DFT results

We ran PBE0@PBE on a two-dimensional crystal of 1T-SSeSn (1-layer-thick film) and found that its calculated band gap is 2.31 eV. Experimentally, SSeSn (alloy, P-3m1) has a band gap of 1.59 eV (nanostructure, diffuse reflectance). We ran DFT-PBEsol on the (10-10) surface of PdNiSi (P-62m) (10.7 Å film) and found that its calculated band gap is 0.00 eV. We ran DFT-PBE on the (10-10) surface of TaNbN2 (P-3m1) (7.5 Å film) and found that its calculated band gap is 0.00 eV. When a (11-20) slab of GaInS3 (R3c) (9.5 Å slab) is calculated with PBE0@PBE, the calculated band gap is 2.64 eV. In experiments on bulk GaInS3 (P61), the band gap is 2.73 eV (imaging spectroscopic ellipsometry). We ran DFT-PBEsol on BrClK2O6 (R3m) and found that its calculated band gap is 4.32 eV. When a (001) slab of Co2PtSi6 (Immm) (5.7 Å slab) is calculated with DFT-PBEsol, the calculated band gap is 0.00 eV. When Mg3SSe2 (Cmc2_1) is calculated with HSE06@PBE, the calculated band gap is 3.80 eV. When a (11-20) slab of ordered Hg0.5Zn0.5Te (R3m) (11.1 Å slab) is calculated with HSEsol, the calculated band gap is 1.56 eV. We ran DFT-HSE06 on Cs2LiNaO4Si (P1) and found that its calculated band gap is 4.75 eV. When a (001) slab of rutile hafnia (9.6 Å slab) is calculated with HSE06@PBE, the calculated band gap is 5.57 eV. In experiments on bulk HfO2 (monoclinic, P21/c), the band gap is 5.7 eV. We ran optB86b-vdW on TlInS2 (thallium indium disulfide) (I222) and found that its calculated band gap is 0.26 eV. Experiment gives TlInS2 (monoclinic layered, C2/c) a band gap of 2.23 eV (300 K, optical measurements). We ran PBE0@PBE on a two-dimensional crystal of Mo4S5SeTe2 (Cm) (1-layer-thick film) and found that its calculated band gap is 2.58 eV. We ran DFT-PBE on a (11-20) slab of BaSi2 (barium disilicide) (P6/mmm) (12.3 Å slab) and found that its calculated band gap is 0.00 eV. Experiment gives bulk BaSi2 (orthorhombic BaSi2 type, Pnma) a band gap of 1.3 eV (300 K, indirect). When ferroelectric lithium niobate (R3c) is calculated with GLLB-SC, the calculated band gap is 6.02 eV. Experimentally, it has a band gap of 4.0 eV (approximate). When a two-dimensional crystal of SSb4SeTe4 (Pm) (1-layer-thick film) is calculated with DFT-HSE06, the calculated band gap is 1.16 eV. We ran PBE+D3(BJ) on a sheet of Hf3ZrS5Se3 (Pm) (1 layer) and found that its calculated band gap is 0.64 eV. We ran DFT-PBE on a (11-20) slab of NiPd (R-3m) (5.4 Å slab) and found that its calculated band gap is 0.00 eV. We ran HSE06@PBE on a (100)-oriented slab of ordered Hg0.5Zn0.5F2 (film thickness ca. 10 Å, Miller indices {110} referred to the underlying tetragonal lattice) and found that its calculated band gap is 3.44 eV. We ran DFT-r2SCAN on a (110) slab of NiPtV (Pmmm) (6.4 Å slab) and found that its calculated band gap is 0.00 eV. We ran DFT-PBEsol on GeNbSi3Ti (C222) and found that its calculated band gap is 0.00 eV. We ran GLLB-SC on a (110)-oriented slab of InP (indium phosphide) (slab thickness of about 12 Å) and found that its calculated band gap is 2.24 eV. We ran HSE06@PBE on Ge2N8Si3Zr (Pm) and found that its calculated band gap is 3.91 eV. We ran DFT-PBEsol on ordered Ge0.25Si0.75 (R3m) and found that its calculated band gap is 0.41 eV. We ran HSE06@PBE on a sheet of ε-GaTe (P-6m2) (1 layer) and found that its calculated band gap is 2.12 eV. When GaTe (C2/m) is measured, the band gap is 1.67 eV (nanostructure, 4 layers, room-temperature photoluminescence peak). We ran DFT (LDA) on Sb2SnTe4 (R-3m) (remark: doubtful: the gap is so narrow that the bands may be crossed or inverted) and found that its calculated band gap is 0.09 eV. We ran BLYP on a (001) slab of θ-aluminum oxide (C2/m) (22.0 Å slab) and found that its calculated band gap is 2.89 eV. Experiment gives bulk Al2O3 (θ, C2/m) a band gap of 7.4 eV. We ran DFT-r2SCAN on a (010) slab of ordered Al0.5Ga0.5As (Cm) (11.9 Å slab) and found that its calculated band gap is 1.68 eV. When a (010) slab of AlAuS3 (Cc) (16.9 Å slab) is calculated with DFT-PBEsol, the calculated band gap is 0.43 eV. We ran DFT (LDA) on SiGe7 (P-43m) and found that its calculated band gap is 0.35 eV. When Al2Si2O7 (C2/c) is calculated with DFT-PBE, the calculated band gap is 5.22 eV. When beta-Ge3N4 (P63/m) is calculated with DFT-PBE, the calculated band gap is 1.87 eV. We ran r²SCAN+rVV10 on a sheet of Bi2SSe2 (R-3m) (2 layers) and found that its calculated band gap is 0.75 eV.